DFT results

SbBN2 (P-6m2) was studied in rVV10, where its V/N equals 13 Å³/atom.
When YAlO3 (P63/mmc) is measured, the volume is 12.34 Å³/atom (diffraction). hexagonal yttrium monoaluminate (No. 194) was studied in DFT-r2SCAN, where its V/N equals 12 Å³/atom.
Experimentally, CaIrO3 (Cmcm) has a volume of 11.34 Å³/atom (298 K, diffraction). post-perovskite calcium iridate was studied in optB88-vdW, where its V/N equals 12 Å³/atom.
Cs2HfCl3Br3 (No. 160) (at 3 gigapascals) was studied in MACE-MPA-0 (machine-learned potential), where its V/N equals 31 Å³/atom.
PtPd2NiSi4 (No. 6) ((001)-plane biaxial strain: -0.8%) was studied in PET-OMat-S (machine-learned potential), where its V/N equals 14 Å³/atom.
Experimentally, unstrained H2O (I41/amd) has a volume of 6.20 Å³/atom (diffraction). ice VIII (dihydrogen monoxide) ((001)-plane biaxial strain: +0.5%) was studied in CHGNet 0.3.0+D3(BJ) (machine-learned potential), where its V/N equals 6 Å³/atom.
Within DFT (LDA), PbSnSSe (No. 25) (under uniaxial strain of -1.5% in the [001] direction) is found to have a V/N of 25 Å³/atom.
Within MACE-MPA-0 (machine-learned potential), Sr2HfZrO6 (No. 123) is found to have a V/N of 14 Å³/atom.
In the lab, unstrained TlAlF4 (I4/mcm) shows a volume of 14.11 Å³/atom (diffraction). Within DFT-PBEsol, thallium tetrafluoroaluminate (No. 140) ((110)-plane biaxial strain: +0.75%) is found to have a V/N of 14 Å³/atom.
Within PBE+D3(BJ), AlB3P4 (No. 44) is found to have a V/N of 17 Å³/atom.
SnGe3 (No. 164) was studied in RPBE, where its V/N equals 28 Å³/atom.
TiHfCN (No. 160) was studied in DFT-r2SCAN, where its V/N equals 11 Å³/atom.
Hf2SnSiO8 (No. 119) was studied in DFT-PBE, where its V/N equals 12 Å³/atom.
BaCaHf2O6 (No. 25) was studied in CHGNet 0.3.0 (machine-learned potential), where its V/N equals 14 Å³/atom.
Within DFT (LDA), Cd2Hg2S3Se (No. 156) ((10-10)-plane biaxial strain: -2%) is found to have a V/N of 25 Å³/atom.
Within SevenNet-l3i5 (machine-learned potential), YAl3O6 (No. 12) is found to have a V/N of 12 Å³/atom.